HfWN2 [P-6m2], +4.5% biaxial strain in the (0001) plane / optB88-vdW / near-Fermi-level density of states (DOS, window half-width ≈ 0.2 eV): 0.443 states/eV per atom / mean Fermi speed: 3.448 10⁵ m/s / energy difference ΔE with respect to the unstrained lattice: 66.83 meV atom⁻¹ / mean in-plane stress σ$_{∥}$ (positive = tensile): 20.31 GPa
MgZnSe2 [P63mc], +2.4% biaxial strain in the (0001) plane / PET-OMat-S+D3(BJ) (machine-learned potential) / energy difference ΔE with respect to the unstrained lattice: 8.280 meV atom⁻¹ / mean in-plane stress σ$_{∥}$ (positive = tensile): 2.183 GPa
Y2In3BP6 [Cm] / DFT (PBE) / formation energy: -0.38 eV/atom
In3PAsSb [Imm2], +1.5% biaxial strain in the (100) plane, other dimensions held / AM05 / energy difference ΔE with respect to the unstrained lattice: 4.953 meV atom⁻¹ / mean in-plane stress σ$_{∥}$ (positive = tensile): 1.702 GPa
hexagonal Co8 Ge3 Si1 [No. 187], at 7.5 GPa / r2SCAN meta-GGA / calculated electronic band gap: 0.00 eV
CaC2-type barium peroxide, +2% uniaxial strain along [100] / DFT (PBEsol) / average electron effective mass: 0.57 mₑ
orthorhombic Bi4 Nb3 Ta1 [No. 25] / DFT (PBE) / unit-cell edge length a: 3.843 Å / lattice constant b: 3.852 Å / c-axis length: 12.53 Å / mass density: 11.60 g/cm³ / mean nearest-neighbour distance: 2.884 Å / d$_{min}$(Ta–first shell): 2.883 Å
monoclinic Cr1 Mo3 N4 [No. 10], +2% biaxial strain in the (001) plane / DFT (PBE) (remark: doubtful) / near-Fermi-level density of states (DOS, window half-width ≈ 0.2 eV): 0.537 states/eV per atom / energy difference ΔE with respect to the unstrained lattice: 15.36 meV atom⁻¹ / mean in-plane stress σ$_{∥}$ (positive = tensile): 12.25 GPa
rhombohedral Br6 Gd1 Na3 [No. 146], -0.75% uniaxial strain along [0001] / HSEsol / calculated electronic band gap: 5.39 eV
tetragonal Cu1 F6 K2 Ni1 [No. 99] / PBE+U / formation energy: -2.52 eV/atom
fluorite-type lutetium dihydride [No. 225], -0.5% biaxial strain in the (111) plane / r2SCAN meta-GGA (remark: without LO-TO splitting) / ω$_{max}$(Γ): 1237 cm^-1 [experimental value: unstrained LuH2 (Fm-3m): highest zone-centre phonon 1200 cm⁻¹ (powder, Raman spectroscopy)]
orthorhombic C1 N4 Nb3 Zr2 [No. 71] / LAK / near-Fermi-level density of states (DOS, window half-width ≈ 0.2 eV): 0.386 states/eV per atom
TaSi4C5 [R3m] / DFT-LDA / mass density: 5.364 g/cm³ / mean nearest-neighbour distance: 1.905 Å / unit-cell edge length a: 3.113 Å / c-axis length: 39.10 Å / mean bond length between the Ta site and its 4 nearest neighbours: 2.052 Å
tetragonal Ba1 O4 Rh1 Sr1 [No. 107] / DFT (PBEsol) (remark: doubtful) / magnetic moment per atom: 0.12 μB/atom
trigonal C1 Ge1 Pb1 Se1 [No. 156], on the lattice of PbSnCSe / rev-vdW-DF2 (remark: doubtful) / near-Fermi-level density of states (DOS, window half-width ≈ 0.2 eV): 0.112 states/eV per atom
ReCuPt4Ga2 [R-3m] / PET-OMat-S (machine-learned potential) / formation energy: -0.11 eV/atom
hexagonal C1 S1 Tl2 V1 [No. 187], spins alternating (10-11) planes / DFT-LDA / mass density: 8.931 g/cm³ / mean nearest-neighbour distance: 2.422 Å
orthorhombic As1 N1 Sr3 [No. 62] / DFT (PBEsol) / mass density: 4.530 g/cm³ / mean nearest-neighbour distance: 2.691 Å / unit-cell edge length a: 7.201 Å / lattice constant b: 10.11 Å / c-axis length: 7.085 Å / mean bond length between the Sr site and its 2 nearest neighbours: 2.581 Å
trigonal C2 Ge1 Sn3 [No. 156] / PET-OMat-S (machine-learned potential) / elastic tensor component C$_{44}$: 35.13 GPa / isotropic Poisson ratio (VRH): 0.300 / Vickers hardness (empirical model): 5.167 GPa / aggregate compressional wave velocity V$_{P}$: 4.402 km/s / S-wave velocity of the polycrystalline material: 2.354 km/s / Debye temperature from elastic constants: 287.0 K
Cu3In2AlO6 [C2/m], +3% uniaxial strain along [001] / DFT (PBE) (remark: doubtful) / hole eff. mass (directional harmonic avg.): 1.931 mₑ
tetragonal Pb$_{2}$ZrTiO$_{6}$ (PZT 50/50) [No. 123], at 9 GPa / mBJ / hole eff. mass (directional harmonic avg.): 0.531 mₑ
orthorhombic Ge1 N2 Sn1 [No. 46] / PBE+D3 (remark: doubtful: the differences between the cells may be largely numerical noise or rounding) / average electron effective mass: 0.27 mₑ
orthorhombic F5 In1 Ni1 [No. 63] / PBE+U / V/N: 14.9 Å3/atom
tetragonal Cl2 Cs1 I1 Ti1 [No. 123], -0.75% uniaxial strain along [100] / LDA (VWN) / near-Fermi-level density of states (DOS, window half-width ≈ 0.2 eV): 0.849 states/eV per atom / spin polarization ratio near the Fermi energy: 99.16 % / largest atomic spin magnetic moment: 1.522 μ_B
orthorhombic Hf2 O16 Si4 Sn1 Zr1 [No. 71], -1.2% biaxial strain in the (001) plane / r2SCAN+D3(BJ)-ATM / calculated minimum direct band gap: 2.873 eV
rhombohedral Pt1 Rh1 [No. 166], +1.6% biaxial strain in the (0001) plane / DFT-LDA / near-Fermi-level density of states (DOS, window half-width ≈ 0.2 eV): 1.661 states/eV per atom / mean Fermi speed: 4.307 10⁵ m/s
rhombohedral Fe1 In2 O6 Ru1 [No. 146] / MACE-MPA-0 (machine-learned potential) (remark: without LO-TO splitting) / ω$_{max}$(Γ): 547 cm^-1
TaNb3N4 [Pmm2] / DFT (PBE) / mass density: 9.783 g/cm³ / mean nearest-neighbour distance: 2.225 Å / unit-cell edge length a: 2.911 Å / lattice constant b: 2.912 Å / c-axis length: 10.32 Å / mean bond length between the N site and its 6 nearest neighbours: 2.239 Å
cubic Co1 Ti1 [No. 221] / PET-OMat-S (machine-learned potential) / V/N: 13.3 Å3/atom
tetragonal Al2 As1 Sb1 [No. 115] / DFT (PBEsol) (remark: without LO-TO splitting) / ω$_{max}$(Γ): 356 cm^-1
monoclinic Co2 Fe1 Mn1 Ni4 [No. 12], -1.2% uniaxial strain along [001] / PET-OMat-S (machine-learned potential) / energy difference ΔE with respect to the unstrained lattice: 1.196 meV atom⁻¹ / applied uniaxial stress (σ > 0 for tension): -2.976 GPa
trigonal Cd1 Hg1 S2 [No. 156], -0.75% biaxial strain in the (0001) plane / DFT-LDA / energy difference ΔE with respect to the unstrained lattice: 0.837 meV atom⁻¹ / mean in-plane stress σ$_{∥}$ (positive = tensile): -0.722 GPa